At the LDA level, Co2AlPb2 in P-3m1 shows a volume of 18.3 Å³/atom. At the SG4 level, monoclinic Bi1 Co1 Nb3 in #11 shows a volume of 18.1 Å³/atom. In the lab, C4H5NO3 (P212121) at ambient pressure shows a volume of 9.41 Å³/atom (133 K, diffraction). According to r2SCAN+D3(BJ), orthorhombic C4H5NO3 in #19 (under 2 GPa) has a volume of 8.1 Å³/atom. As measured, YPb2 (Cmcm) has a volume of 27.77 Å³/atom (diffraction). According to PBEsol, YPb2 in I41/amd has a volume of 30.2 Å³/atom. At the PBEsol level, hexagonal Ba1 Sb1 in #189 shows a volume of 41.6 Å³/atom. According to PBEsol, rhombohedral Ag1 Cl1 O2 Sr2 in #166 has a volume of 21.7 Å³/atom. According to r²SCAN, rhombohedral ordered Ba0.5Ca1.5Pd3Cu in #160 has a volume of 19.0 Å³/atom. At the r2SCAN+rVV10 level, monoclinic Hf1 Pt2 Se6 in #12 shows a volume of 23.5 Å³/atom. Measurements on Fe1 Sn2 (I4/mcm) find a volume of 18.97 Å³/atom (diffraction). At the PET-OMat-S (machine-learned potential) level, tetragonal Fe1 Sn2 in #140 shows a volume of 19.2 Å³/atom. At the mBEEF level, monoclinic ordered Zr0.8Ti0.2S in #12 shows a volume of 19.1 Å³/atom. At the PBEsol level, trigonal Ca1 Cd1 O4 Zn2 in #156 shows a volume of 14.2 Å³/atom. When Pt (Fm-3m) is measured, the volume is 15.09 Å³/atom (diffraction). According to r²SCAN, Pt in R-3m has a volume of 15.4 Å³/atom.